{"formula": "hexagonal Ta2CN", "sg": "#187", "case": "+2.4% [0001] uniaxial strain", "xc": "optB88-vdW", "remark": "without LO-TO splitting", "highest phonon wavenumber at q = 0 (without LO–TO splitting) [cm^-1]": 617}
{"formula": "MoSe2", "case": "nanosheet", "xc": "r2SCAN", "remark": "without LO-TO splitting", "highest phonon wavenumber at q = 0 (without LO–TO splitting) [cm^-1]": 353}
{"formula": "monoclinic Ni2CoFe3", "sg": "#12", "xc": "EAM (force field)", "remark": "without LO-TO splitting", "highest phonon wavenumber at q = 0 (without LO–TO splitting) [cm^-1]": 297}
{"formula": "cubic InTi3N", "sg": "#221", "case": "+2.25% strain along [110], no Poisson relaxation", "xc": "SevenNet-0+D3(BJ) (machine-learned potential)", "remark": "without LO-TO splitting", "highest phonon wavenumber at q = 0 (without LO–TO splitting) [cm^-1]": 323}
{"formula": "3R-MoSSe", "case": "+3% strain along [11-20], no Poisson relaxation", "measured": "MoSSe (Janus 2H-type monolayer, P3m1): highest zone-centre phonon = 444 cm⁻¹ (monolayer, 10 K, Raman)", "xc": "SevenNet-l3i5+D3(BJ) (machine-learned potential)", "remark": "without LO-TO splitting", "highest phonon wavenumber at q = 0 (without LO–TO splitting) [cm^-1]": 409}
{"formula": "2H-ScCuO2", "sg": "P63/mmc", "xc": "PBEsol", "remark": "without LO-TO splitting", "highest phonon wavenumber at q = 0 (without LO–TO splitting) [cm^-1]": 740}
{"formula": "rhombohedral RuBiO3", "sg": "#161", "xc": "SevenNet-l3i5 (machine-learned potential)", "remark": "without LO-TO splitting", "highest phonon wavenumber at q = 0 (without LO–TO splitting) [cm^-1]": 548}
{"formula": "hexagonal NiRuPd2Ge2", "sg": "#187", "xc": "MACE-MPA-0 (machine-learned potential)", "remark": "without LO-TO splitting", "highest phonon wavenumber at q = 0 (without LO–TO splitting) [cm^-1]": 222}